Computed values

CrPtPdNi (space group P2/m), -0.8% biaxial strain in the (010) plane; DFT (PBEsol); V/N: 13.2 A^3/atom
Co5Pd2 (space group Immm), spins ferromagnetic; DFT (PBEsol); net magnetic moment μ: 1.31 μB/atom
NbO8TiV2 (space group P2/m); MS-B86bl; net magnetic moment μ: 0.25 μB/atom
ordered MoCoSi0.25Ge0.75 (space group P-43m); DFT (r2SCAN); net magnetic moment μ: 0.33 μB/atom
Ag3AsSe3 (space group R3c); mBJ; computed direct band gap: 1.579 eV
HgPbSe2 (space group P-4m2); r2SCAN+rVV10; ΔHf: -0.26 eV atom⁻¹
BiLaO2 (space group R-3m); DFT (r2SCAN); average DOS within approximately ±0.2 eV of the Fermi level: 0.142 states/eV per atom
Ta (space group Im-3m); DFT-LDA; V/N: 17.2 A^3/atom; vs observed: volume 18.01 Å³/atom (diffraction)
ordered Cd0.25Zn0.75S0.5Se0.5 (space group Pmm2); hybrid DFT (HSE06); ΔHf: -0.87 eV atom⁻¹
K2NiF4-type calcium orthogermanate; MS0; ΔHf: -2.65 eV atom⁻¹
Ti3Sn (space group Pm-3m); MACE-MPA-0 (machine-learned potential); V/N: 18.0 A^3/atom
Cu6Ta7 (space group R-3m), (0001) in-plane biaxial strain of +0.5%; DFT (r2SCAN); lattice constant a: 4.986 Å; c lattice constant: 27.24 Å; crystallographic density Dx: 14.00 g/cc; mean distance to the closest neighbouring atom: 2.579 Å; distance from copper to the closest atom in its first coordination shell: 2.449 Å; distance from Cu to its farthest first-shell neighbor: 3.022 Å